1. PtSSe [P3m1]: rev-vdW-DF2 electronic density of states near the Fermi level (within about 0.4 eV) 0.197 states/eV per atom
2. Ga3AlN3As [P3m1], neutral N_As, 32-atom supercell: DFT (PBE) electronic density of states near the Fermi level (within about 0.4 eV) 0.095 states/eV per atom
3. MgYTl [P-62m]: DFT (PBEsol) electronic density of states near the Fermi level (within about 0.4 eV) 0.338 states/eV per atom
4. ordered Zr0.5Ti0.5N [Pmmn], neutral V_N (next to 4 Ti and 2 Zr), 32-atom supercell: r2SCAN+rVV10 electronic density of states near the Fermi level (within about 0.4 eV) 0.382 states/eV per atom
5. TaW3S6Te2 [P3m1], Sb_Te (9-fold site), 1 in every 6 substituted: r2SCAN+D3(BJ) electronic density of states near the Fermi level (within about 0.4 eV) 0.174 states/eV per atom
6. Ni3Al4 [R-3m], Au_Ni (next to 3 Al and 9 Ni), Au doping level: 8.33%: r2SCAN meta-GGA electronic density of states near the Fermi level (within about 0.4 eV) 0.520 states/eV per atom
7. TiPtSi2 [Pmn2_1], Ge_Si (site 1 of 2), Ge doping level: 6.25%: DFT (PBE) electronic density of states near the Fermi level (within about 0.4 eV) 0.427 states/eV per atom
8. Ti5Ge3 [P6_3/mcm], neutral V_Ti (8-fold site), 32-atom supercell: DFT (PBE) electronic density of states near the Fermi level (within about 0.4 eV) 0.811 states/eV per atom
9. B11 TiAg [P4/nmm]: DFT (PBE) electronic density of states near the Fermi level (within about 0.4 eV) 0.589 states/eV per atom
10. Ta2Nb4CN2 [C2]: optB86b-vdW electronic density of states near the Fermi level (within about 0.4 eV) 0.355 states/eV per atom
11. Zn3Sn [Pmmn], Ga substituting for Zn (next to 3 Sn and 7 Zn), 16.7% Ga: RPBE electronic density of states near the Fermi level (within about 0.4 eV) 0.366 states/eV per atom
12. SnGe5Si2 [P3m1], Tl substituting for Sn, 1 in 4: DFT (PBEsol) electronic density of states near the Fermi level (within about 0.4 eV) 0.108 states/eV per atom
13. Cr8CN3 [C222]: DFT (PBEsol) (remark: doubtful: the average over energy may be far from the value at the Fermi level itself, and can even change the other way) electronic density of states near the Fermi level (within about 0.4 eV) 0.877 states/eV per atom
14. ordered Si0.5Sn0.375Ge0.125 [P-43m], neutral Sn_i, 32-atom supercell: r2SCAN meta-GGA electronic density of states near the Fermi level (within about 0.4 eV) 0.271 states/eV per atom
15. NbW [Pm-3m]: r2SCAN meta-GGA electronic density of states near the Fermi level (within about 0.4 eV) 0.647 states/eV per atom, ΔH_mix from the Im-3m end members Nb and W -6.526 meV/atom
16. MoSiC2 [P-4m2]: TPSS electronic density of states near the Fermi level (within about 0.4 eV) 0.651 states/eV per atom
17. SnSi3C2Ge2 [Pmm2], Bi_Ge (2-fold site), 12.5% Bi-doped, at a (001) biaxial strain of +3% (ordered structure's axes): DFT-LDA electronic density of states near the Fermi level (within about 0.4 eV) 0.226 states/eV per atom
18. Pt5PdSi3 [C2], Co_Pd, 1 in every 4 substituted: r2SCAN meta-GGA electronic density of states near the Fermi level (within about 0.4 eV) 0.298 states/eV per atom
19. CaCo2As2 [I4/mmm]: r2SCAN meta-GGA electronic density of states near the Fermi level (within about 0.4 eV) 0.481 states/eV per atom, spin polarisation near the Fermi level 8.07 %, highest spin magnetic moment among all atomic sites 0.837 μB [experimental value: ordered moment 0.37 μB (for Co, 10 K, saturation magnetisation)]
20. TaW2 [Fmmm], neutral V_Ta, -1.2% biaxial strain in the (001) plane (cubic {110}), 36-atom supercell: DFT (PBE) electronic density of states near the Fermi level (within about 0.4 eV) 0.555 states/eV per atom
21. AgAl3 [Cmmm]: DFT (PBE) electronic density of states near the Fermi level (within about 0.4 eV) 0.356 states/eV per atom
22. ordered Sn0.25Si0.25Ge0.5 [R3m], neutral V_Sn, 28-atom supercell: DFT (PBE) electronic density of states near the Fermi level (within about 0.4 eV) 0.253 states/eV per atom
23. Ti2CrN3 [P-3m1]: WC electronic density of states near the Fermi level (within about 0.4 eV) 0.475 states/eV per atom, spin polarisation near the Fermi level 8.40 %, highest spin magnetic moment among all atomic sites 2.084 μB
24. TaNiB2 [Pnma]: DFT (PBEsol) electronic density of states near the Fermi level (within about 0.4 eV) 0.327 states/eV per atom
25. CuGaGe2O6 [R3], neutral O vacancy (4-fold site), 40-atom cell: PBE+D3 electronic density of states near the Fermi level (within about 0.4 eV) 0.162 states/eV per atom
26. PbGe11 [P3m1]: DFT (PBE) (remark: doubtful) electronic density of states near the Fermi level (within about 0.4 eV) 0.110 states/eV per atom
27. Cu3Ni3Se5S [P3m1]: DFT (PBE) electronic density of states near the Fermi level (within about 0.4 eV) 0.545 states/eV per atom
28. Mo4AlS8 [I-4m2], Sb_S (3-fold site), 1 in every 16 substituted: r2SCAN meta-GGA electronic density of states near the Fermi level (within about 0.4 eV) 0.371 states/eV per atom, spin polarisation near the Fermi level -5.43 %, total spin moment m_s of the cell 1.048 μB, highest spin magnetic moment among all atomic sites 0.414 μB
29. ordered LiMg0.75Cd0.25 [R-3m]: DFT (PBE) electronic density of states near the Fermi level (within about 0.4 eV) 0.361 states/eV per atom
30. carborundum [I4/mmm], N_C, 1-in-16 doping, with +2% equibiaxial strain parallel to (001): GFN1-xTB (tight binding) (remark: doubtful: it relaxed to a cell whose proportions differ from the given one's by over 8%) electronic density of states near the Fermi level (within about 0.4 eV) 0.060 states/eV per atom
31. TiSnSe4, 2D sheet: RPBE electronic density of states near the Fermi level (within about 0.4 eV) 0.268 states/eV per atom
32. Pb2TiNbO6 [P4/mmm]: DFT (PBEsol) electronic density of states near the Fermi level (within about 0.4 eV) 0.248 states/eV per atom